* cubic BaCl₂ (No. 225): r2SCAN+rVV10 volume per atom 32.3 Å³/atom [observed: volume = 32.95 Å³/atom (diffraction)]